HSE06 run on Tl2HfO2F2 (Cmmm) finished: mean atomic volume = 19.5 A^3/atom
PBE run on AlCoGd₂O₆ (P2₁/c) finished: maximum magnetic moment on an individual atom = 6.79 μB, μ_0M_s = 0.00 T, energy of the lowest non-ferromagnetic order relative to the ferromagnetic state = -3 meV per magnetic atom
r2SCAN+rVV10 run on ReVFeO₆ (P-42₁m) finished: mean atomic volume = 10.3 A^3/atom
r²SCAN run on CuLi₂O₂ (C2/m) finished: maximum magnetic moment on an individual atom = 0.63 μB, μ_0M_s = 0.00 T, energy of the lowest non-ferromagnetic order relative to the ferromagnetic state = -6 meV per magnetic atom [expt.: CuLi2O2 (Immm): ordered moment 0.92 μB (for Cu, very low temperature), saturation moment per atom 0.198 μB (single crystal, in a saturating field, 1.45 K, pulsed-field magnetization to 60 T)]
r²SCAN run on AlCo₂Si₂ (P-3m1), spin-unpolarized finished: mean atomic volume = 12.1 A^3/atom
r²SCAN run on TlPd₃ (Pm-3m) finished: crystal density = 13.12 g/cm3, atomisation energy per atom = 3.81 eV per atom, electronic density of states at the Fermi level N(EF) = 0.86 per eV per atom
r2SCAN+rVV10 run on CaSrBrClF₂ (P4mm) finished: E_form = -3.48 eV per atom
r²SCAN run on RhNaK₂H₆ (Fm-3m) finished: E_form = -0.42 eV per atom
r²SCAN run on SnPt₂Zr₂ (P4₂/mnm) finished: shear modulus G = 63 GPa, Young's modulus E = 167 GPa
r²SCAN run on Fe₂SrGe₂ (Pmmn) finished: maximum magnetic moment on an individual atom = 2.79 μB, μ_0M_s = 0.00 T, spin polarization ratio at the Fermi energy (absolute value) = 0.0 %, energy of the lowest non-ferromagnetic order relative to the ferromagnetic state = -50.7 meV per magnetic atom
r2SCAN+U run on UThCl₈ (I-4) finished: crystal density = 4.68 g/cm3, decomposition energy ΔEd (compound minus competing phases) = 7 meV per atom
r²SCAN run on InAuBa (P6₃/mmc) finished: mean atomic volume = 31.2 A^3/atom
r2SCAN+U run on BiNiO₅As (P-1) finished: crystal density = 6.71 g/cm3, decomposition energy ΔEd (compound minus competing phases) = -11 meV per atom
HSE06 run on Tl2CdF4 (Pbam) finished: computed VBM–CBM gap = 3.18 eV
r2SCAN+rVV10 run on Cd₂SrI₆ (P-3m1) finished: mean atomic volume = 38.5 A^3/atom
PBE run on Ta2Nb2B3C (Cmcm) finished: mean atomic volume = 11.5 A^3/atom